Simulation summary

formula; space group; case; method; calculated band gap [eV]; experiment
ordered PdIn1.25Ga0.75; #215; -; AM05; 0.00; -
BaTiS3 (barium titanium trisulfide); #194; -; HSE03; 0.16; band gap 0.35 eV (lowest absorption edge in polarised infrared transmission)
rock-salt ZrN; Fm-3m; +0.75% uniaxial strain along [001]; DFT (LDA); 0.00; unstrained ZrN (NaCl type, Fm-3m): band gap 0 eV (a metal, no gap)
In5N2As3; #160; -0.8% uniaxial strain along [0001]; DFT (r2SCAN); 0.00; -
MoNbS4; #187; -; DFT (LDA); 0.00; -
ordered Ba0.5Sr0.5TaO3; #38; on the lattice of BaSrRu2O6; hybrid DFT (HSE06); 0.00; -
zinc-blende gallium mononitride; #216; -; GW (G0W0 from LDA); 3.06; band gap 3.3 eV (zincblende, 0 K)
ordered Mg2Sn0.5Si0.5O4; #216; -; DFT-PBEsol; 2.94; -
ordered Cd0.75Zn0.25Te0.5Se0.5; #38; -1.2% uniaxial strain along [001]; HSE06@PBE; 1.21; -
ordered Ba0.5Sr0.5ZrO3; #123; -; PBE0@PBE; 5.77; -
ordered Ga0.5Al0.5Sb; #115; -; DFT (r2SCAN); 0.99; -
ordered Hf0.25Zr0.5Ti0.25O2; #21; +1.6% uniaxial strain along [001], other dimensions held; DFT-PBEsol; 2.96; -
PbSnZr2O6; #123; -; TASK; 3.26; -
CuSbPBr; P3m1; on the lattice of CuSbPI; r2SCANh; 0.60; -
gray selenium (Se); -; -; HSE06@PBE; 1.00; band gap 1.84 eV (gray, helical chains)
Ta2Nb2V3N7; #12; +2.4% biaxial strain in the (001) plane; DFT-PBEsol; 0.00; -
h-boron nitride; -; +2% uniaxial strain along [1-100], other dimensions held; GW (G0W0 from PBE); 4.94; unstrained BN (hexagonal, P63/mmc): band gap 6.4 eV (approximate)
GaAlO3; #155; R32 order with 75% unlike pairs; DFT-PBEsol; 4.01; GaAlO3 (alloy, R-3c): band gap 6.45 eV (film, XPS energy-loss onset)
NaH2OCl; Cmcm; -; HSE06@PBE; 6.60; -
LuH3O3; #173; +3% biaxial strain in the (11-20) plane; DFT-PBEsol; 3.67; -
ordered Ge0.625Si0.375; #156; -3.6% uniaxial strain along [0001]; DFT-PBEsol; 0.00; -
2H-tungsten(IV) selenide; #194; -2% biaxial strain in the (0001) plane; PBE0; 2.06; WSe2 (P63/mmc): band gap 1.2 eV (n-type)
TaW2S5Se; -; ultrathin sheet; rSCAN; 0.00; -
SrAl2SnO6; R32; -; HSE06@PBE; 2.19; -